First-principles data

## MgY2F8 (C2/m)
hybrid DFT (HSE06) results
unit cell dimension a: 9.392 Å
unit-cell edge length b: 7.021 Å
cell parameter along the c axis: 4.595 Å
calculated density: 4.095 g/cc
mean distance to the closest neighbouring atom: 2.045 Å
β (conventional cell): 108.6 deg

## AgCu2AsTe4 (I-42m), +1.6% biaxial strain in the (001) plane, other dimensions held
hybrid DFT (HSE06) results
remark: doubtful
calculated VBM–CBM gap: 0.25 eV

## Pd7In (#139), +1% uniaxial strain along [100]
PBEsol+DMFT results
max. long-lived d moment (PM state): 0.088 μ_B
maximum short-time (τ = 0) d-shell moment: 0.705 μ_B
quasiparticle mass enhancement: 1.161

## TaNbAsSb (#7)
DFT-PBEsol results
remark: without LO-TO splitting
maximum zone-center phonon frequency (no LO-TO splitting): 291 cm⁻¹

## La2Ir2Ag (#71)
DFT (r2SCAN) results
D(E) averaged from about 0.2 eV below to about 0.2 eV above EF: 0.642 states/eV per atom
direction-averaged Drude plasma frequency: 3.722 eV
direction-averaged ρλ: 17.81 10⁻¹⁶ Ω m²

## VCo3Zn2 (#123)
hybrid DFT (HSE06) results
D(E) averaged from about 0.2 eV below to about 0.2 eV above EF: 0.309 states/eV per atom

## 2H-molybdenum ditelluride (#194), -1% uniaxial strain along [11-20]
rev-vdW-DF2 results
calculated minimum direct energy gap: 1.026 eV
lab value: unstrained MoTe2 (P63/mmc): smallest direct gap 1.03 eV (room-temperature photoluminescence)

## CoPdSi (#216)
PET-OMat-S (machine-learned potential) results
G_Hill: 56.85 GPa
Hill Young's modulus EH: 153.2 GPa
stiffness matrix element C11: 295.5 GPa
stiffness matrix element C12: 103.6 GPa
stiffness matrix element C44: 39.49 GPa
Voigt-Reuss-Hill Poisson ratio ν_VRH: 0.348